First-principles data

DFT (r2SCAN) predicts that OsZrSi (space group P-62m) has an enthalpy of formation of -0.90 eV/atom.
r2SCAN+rVV10 predicts that a (001)-oriented V2Cr2Pb5O16 surface (space group C2) has a depth of the valence band maximum below the vacuum level in semilocal DFT of 6.03 eV and a CBM depth below vacuum (semi-local functional) of 3.60 eV.
DFT (r2SCAN) predicts that Cu4GdLa (space group P6/mmm) has a total magnetic moment per atom of 0.00 Bohr magnetons per atom.
HSE (33% exact exchange) defect and phase energies in mass action gives GaP:Be ([Be] = 10^19 cm⁻³, growth temperature 1000 °C, anion share 0.58) a chemical potential excess over saturation of -0.103 eV.
DFT (PBE) gives the (0001) surface of Y2Zr4Mo9Re3 (space group P-3m1) a surface formation energy of 2.05 J m-2.
Our DFT code (PBEsol) gives Si: the Si(001) surface with 1 As, 2 Cl and 2 H added, structure 2ea2e0 a total energy change from the initial state of -0.81 eV.
Quantum ESPRESSO (PBE, unrelaxed) gives the PtSn2 (C1) structure at a richness in tin of 1 a relative surface area of {100} faces of 62.7 % and a mean work function of 4.26 eV.
HSE06 level and multiphonon plus radiative capture, with detailed balance gives Ba-doped Al16Ga20N36 a temperature of the DLTS peak of 786 K.
DFT (r2SCAN) gives Pt3Pr (space group Pm-3m) (remark: 4f moments left out) a total magnetic moment per atom of 0.00 Bohr magnetons per atom.
r2SCAN+D4 gives the (0001) surface of CuNF (space group P-3m1) a VBM depth below vacuum of 7.34 eV.
DFT (r2SCAN) gives NaTa2N3 (space group P-3m1) a density of 10.29 g/cm^3, a ΔE vs. competing phases of 96 meV atom⁻¹, an atomization energy per atom of 6.33 eV/atom and a DOS at EF of 0.15 per eV per atom.
DFT (r2SCAN) gives B2 OsTi (space group Pm-3m) an atomic volume of 14.6 Å³ per atom. In experiments on it, the volume is 14.47 Å³/atom (diffraction).
Quantum ESPRESSO (PBE, charged gate) gives H|Ge4|H with 5.5×10¹² holes per cm² a Stark shift of the band gap of -34 meV and a gate voltage of -0.169 V.
DFT (r2SCAN) predicts that calcium-ferrite-type CaGa2O4 has an enthalpy of formation of -2.45 eV/atom.
hybrid DFT (HSE06) predicts that Cu3RhCl6 (space group R-3) has a calculated Eg^dir of 2.52 eV.
r2SCAN+rVV10 predicts that a (010)-oriented V2BN surface (space group Cmcm) has a surface formation energy of 1.84 J m-2.
band alignment in G0W0 (on r2SCAN's bands) gives the (001) surface of TlOCl (space group Pmmn) a G₀W₀ ionisation potential (IP) of 8.50 eV and an EA (G0W0) of 6.67 eV.
r2SCAN+rVV10, against HSE06's band edges predicts that a nitrogen substitutional on oxygen in Cs3OCl (space group Pnma) has a donor ionisation energy (EC − ED) of 1.81 eV and a dopant acceptor level above the valence band maximum of 2.68 eV.
DFT (PBE) predicts that Sr2YO6As (space group Cmc21) has a density of 4.45 g/cm^3, a ΔE vs. competing phases of 31 meV atom⁻¹ and an atomization energy per atom of 5.53 eV/atom.
hybrid DFT (HSE06) gives Pb3O2Se (space group C2/m) a calculated Eg^dir of 0.30 eV.
DFT (r2SCAN) predicts that Cr2VB4 (space group Immm) has a max. atomic moment of 1.23 Bohr magnetons, a magnetisation μ0M of 0.00 T, an abs((N_↑ − N_↓)/(N_↑ + N_↓)) at EF of 0.0 % and an energy of the lowest non-ferromagnetic order relative to the ferromagnetic state of -41 meV per magnetic atom.
r2SCAN+rVV10 gives silver iodide (AgI) (space group P63/mmc) an enthalpy of formation of -0.24 eV/atom. Experimentally, AgI (phase not stated) has a formation enthalpy of -61.84 kJ/mol, or -0.3205 eV/atom (298 K).
PET-MAD (on structures that it relaxed, not DFT) gives a (112)-oriented ZnLaSb2 surface (space group P4/nmm) a NH3 dissociation barrier starting from the gas-phase molecule, with energies and relaxed structures from a machine-learned interatomic potential of 0.27 eV and a NH3 dissociation barrier from the adsorbed state, with energies and relaxed structures from a machine-learned interatomic potential of 1.30 eV.
r2SCAN, from the elastic constants gives yttrium oxytelluride (Y2O2Te) (space group P-3m1) a polycrystalline P-wave velocity VP of 5.62 km/s, a polycrystalline shear wave velocity vs of 3.23 km/s and a Debye characteristic temperature from elastic data of 400 K.